SnPbTe2 in R3m, rhombohedral, ε_[1-100] = +2.4%, uniaxial; r²SCAN+rVV10; strain energy per atom 2.335 meV atom⁻¹; applied uniaxial stress (σ > 0 for tension) 0.920 GPa
AlIn5As6 in P-31m; r2SCAN; volume per atom 22.5 Å³ per atom
Sn3S4Te2 in P3m1, trigonal; r²SCAN+rVV10 (remark: without LO-TO splitting); highest phonon wavenumber at q = 0 (without LO–TO splitting) 325 cm^-1
AlNbO4 in P2/c; r²SCAN+D3(BJ); formation energy -3.10 eV per atom
CdZnO2 in P-4m2; PET-MAD-S 1.6 (machine-learned potential); average lattice thermal conductivity at 300 K 20.51 W m-1 K-1; κ_L perpendicular to c at 300 K 23.40 W m-1 K-1; c-axis component of the lattice thermal conductivity tensor at 300 K 14.73 W m-1 K-1; average lattice thermal conductivity of the isotopically pure crystal at 300 K 21.86 W m-1 K-1
SiGe in Pmma, orthorhombic; GFN1-xTB (tight binding); volume per atom 23.1 Å³ per atom
Y2OS2 in Cmc21, orthorhombic; r²SCAN+D3(BJ); wavenumber of the lowest-lying optical phonon at the Brillouin zone centre (negative if imaginary) 107.8 cm^-1
AlCr3 in Pm-3n, cubic; HSEsol; volume per atom 11.3 Å³ per atom
InAuPtSr in R3m, rhombohedral; r2SCAN; ρ_ab (phonon-limited, 300 K) 12.23 uOhm cm; phonon-induced electrical resistivity in the c direction at 300 K 53.84 uOhm cm; total EPC strength λ 0.462; electron mean free path (EMFP) at 300 K 8.493 nm
NbTi4Mo in P3m1; PET-OMat-S (machine-learned potential); elastic stiffness coefficient c44 22.54 GPa; ν_H 0.442; longitudinal sound velocity v_l (polycrystalline) 4.921 km s⁻¹; transverse elastic wave velocity in the polycrystal 1.582 km s⁻¹; θ_D from elastic constants 209.4 K
Cs2KRbS2 in P-4m2; HSE06; computed lowest direct band-gap energy E_dir 2.885 eV
MoCu in Pmma; r2SCAN; electronic DOS in a window of about ±0.2 eV centered on the Fermi energy 0.672 states/eV per atom; mean magnitude of the group velocity on the Fermi surface 4.098 10⁵ m/s; Drude plasma energy ħω_p averaged over directions 5.633 eV; direction-averaged ρλ 8.447 10⁻¹⁶ Ω m²
Al5Co2Ru3 in P2/m, monoclinic; HSE06; formation energy -0.70 eV per atom
PtSrO3 in Imma, orthorhombic, (100)-plane biaxial strain: -2%; HSE06; largest Pt–ligand distance in the first coordination shell 2.017 Å; strain perpendicular to the (100) plane 1.762 %
AlIn3As2P2 in P3m1, trigonal; PBEsol (remark: without LO-TO splitting); highest phonon wavenumber at q = 0 (without LO–TO splitting) 356 cm^-1
Ti2NAs in R3m, rhombohedral; PBEsol; bulk modulus B 195 GPa
AgPt4MgSb in P4/mmm, tetragonal; r2SCAN; intrinsic resistivity at 300 K 7.5 uOhm cm
TlAlS2 in I-4m2; WC (remark: doubtful: it includes the strain energy of another functional's geometry); formation energy -0.82 eV per atom
KRbBr2F2 in Cmcm, orthorhombic; PBEsol+D3(BJ); volume per atom 23.6 Å³ per atom
CdMg3O4 in Cmmm, orthorhombic, under an applied pressure of 5 GPa; HSE06; computed electronic band gap 4.00 eV
Al2Ga2PAs3 in Fmm2, orthorhombic, (001)-plane biaxial strain: -1.5%; PBEsol; volume per atom 21.8 Å³ per atom
rhombohedral Al4C3; rVV10; volume per atom 11.8 Å³ per atom; vs measured: volume 11.42 Å³/atom (diffraction)
AlGa3Sb4 in Amm2, orthorhombic, ε_[001] = +2.4%, uniaxial; PBEsol; volume per atom 28.9 Å³ per atom
VTaNbIr in F-43m; PET-OMAD-S (machine-learned potential); G_H 97.78 GPa; Hill Young's modulus E_H 256.2 GPa; elastic stiffness coefficient c11 365.8 GPa; elastic stiffness coefficient c12 154.8 GPa; elastic stiffness coefficient c44 92.94 GPa; ν_H 0.310